We ran LDA on NaLaPd10 in P6/mmm and found that its density of states within about 0.4 eV of the Fermi level is 0.837 states/eV per atom.
We ran HSE06@PBE on brucite-type H2CdO2 (-1% biaxial strain in the (0001) plane) and found that its calculated band gap is 3.36 eV. Measurements on H2CdO2 (P-3m1) find a band gap of 4.45 eV (nanostructure, 40 nm, optical absorption).
When Mg4ZrSnO8 in P2/m (+4.5% biaxial strain in the (001) plane, other dimensions held) is calculated with r2SCAN, the mean distance to the nearest neighbour is 2.072 Å, the shortest distance from Mg to its first shell of neighbours is 2.059 Å and the longest distance from Mg to its first shell of neighbours is 2.536 Å.
When TiSn3S8 in R-3m is calculated with PET-OMat-S (machine-learned potential), the volume is 23.4 Å³/atom.
We ran r²SCAN0 on MgZn4O5 in C2/m (-1% biaxial strain in the (001) plane) and found that its calculated band gap is 4.44 eV. In experiments on Mg0.2Zn0.8O (wurtzite, P63mc), the band gap is 3.58 eV (film, 300 K, UV-Vis transmittance and reflectance).
We ran PBEsol on NaVS2 in R-3m (on the lattice of NaVSe2) and found that its density of states within about 0.2 eV of the Fermi level is 1.063 states/eV per atom, its mean Fermi velocity is 0.845 10⁵ m/s, its spin polarisation near the Fermi level is 100 % and its largest spin moment on one atom is 1.912 μB.
We ran r2SCAN on Co4GeSi in C2/m (on the lattice of Pt4GeSi) and found that its density of states within about 0.2 eV of the Fermi level is 0.637 states/eV per atom, its spin polarisation near the Fermi level is -5.60 % and its largest spin moment on one atom is 1.500 μB.
We ran PBEsol on ScAl2N3 in P3m1 (+1% biaxial strain in the (0001) plane) and found that its volume is 11.9 Å³/atom.
When HfSi2C3 in P6_3mc (on the lattice of TiSi2C3) is calculated with PBE (remark: without LO-TO splitting), the top optical phonon is 943 cm-1.
When GaAlP2 in P-4m2 (-2.4% biaxial strain in the (100) plane, other dimensions held) is calculated with RPBE+D3, the mean electron mass is 0.35 m_e.
When CeCrAsS in P4/nmm is calculated with PBE (remark: doubtful: it includes the strain energy of another functional's geometry), the energy of formation is -0.96 eV/atom.
When Lu4TiO4Se4 in C2/m is calculated with PBE, the volume is 18.1 Å³/atom.
We ran r²SCAN+rVV10 on W2Ni3Si in P63/mmc and found that its volume is 11.9 Å³/atom.
We ran PBE on KBiHf2O6 in C2/m and found that its hole mass (harmonic mean over directions) is 0.717 m_e, its shear modulus (Hill average) is 34.50 GPa, its Young's modulus (Hill average) is 90.48 GPa, its Poisson's ratio (Hill average) is 0.311 and its longitudinal speed of sound in a polycrystal is 4.486 km/s.
When Au6CdZrSe6 in R3 (+1.5% biaxial strain in the (0001) plane, other dimensions held) is calculated with PBEsol, the energy relative to the unstrained cell is 0.870 meV/atom and the mean in-plane stress, positive in tension is 0.515 GPa.
We ran PET-OMat-S (machine-learned potential) on PbSiGe2 in P3m1 and found that its volume is 27.3 Å³/atom.
We ran r2SCAN on GeSb2Se2Te2 in I-4m2 and found that its volume is 29.5 Å³/atom.
When ZrNb3 in Cmmm (-1.2% biaxial strain in the (001) plane) is calculated with PET-OMat-S (machine-learned potential), the volume is 19.2 Å³/atom.
When YCrGe3 in P6_3/mmc (spins alternating (0001) planes) is calculated with PBEsol, the volume is 17.4 Å³/atom.
We ran PBE+D3(BJ) on TiSnS4 in P-3m1 (-0.8% biaxial strain in the (0001) plane) and found that its volume is 20.2 Å³/atom.
We ran LDA on Hg3Sb in Pmm2 (on the lattice of Ag3Sb) and found that its density of states within about 0.2 eV of the Fermi level is 0.406 states/eV per atom.
We ran rSCAN on Mo2SSe3 in P3m1 (+2% biaxial strain in the (0001) plane) and found that its calculated smallest direct gap is 0.973 eV.
When MnFeGe2 in P2_1 (+1.6% uniaxial strain along [100]) is calculated with LDA, the density of states within about 0.2 eV of the Fermi level is 0.862 states/eV per atom, the spin polarisation near the Fermi level is -49.98 % and the largest spin moment on one atom is 1.871 μB.
When ScInN2 in P3m1 is calculated with HSEsol, the calculated band gap is 2.43 eV.
We ran PBE on Ga2NP in P3m1 (-3% biaxial strain in the (0001) plane) and found that its volume is 15.4 Å³/atom.
When Pt2NiGe2 in Amm2 (at 5 GPa) is calculated with PBE, the longest distance from Ge to its first shell of neighbours is 2.709 Å and the change in volume is -3.073 %.
When C15 NaPt2 is calculated with AM05, the energy of formation is -0.26 eV/atom.
When Pb2NbZrO6 in Fm-3m is calculated with PBE, the energy of formation is -2.17 eV/atom.
When ScGaN2 in P4/mmm (at 6 GPa) is calculated with SevenNet-0 (machine-learned potential), the elastic constant C44 is 129.4 GPa.
When brucite (MgH2O2) is calculated with MACE-MPA-0+D3(BJ) (machine-learned potential) (remark: without LO-TO splitting), the top optical phonon is 3760 cm-1. As measured, it has a highest zone-centre phonon of 3697 cm⁻¹ (brucite, powder, FTIR).
When rocksalt PbTe in Fm-3m is calculated with revTPSS, the shear modulus (Hill average) is 25.30 GPa, the Young's modulus (Hill average) is 63.37 GPa, the elastic constant C11 is 120.2 GPa, the elastic constant C12 is 3.84 GPa and the elastic constant C44 is 13.37 GPa. In experiments on PbTe (Fm-3m), the shear modulus is 21.1 GPa (rock salt, ultrasonic sound velocity), the Young's modulus is 56.9 GPa, the C11 is 107.95 GPa (single crystal, 303.2 K), the C12 is 7.64 GPa (single crystal, 303.2 K) and the C44 is 13.4 GPa (300 K).
We ran WC on L10 NiCu in P4/mmm and found that its mean Fermi velocity is 2.875 10⁵ m/s.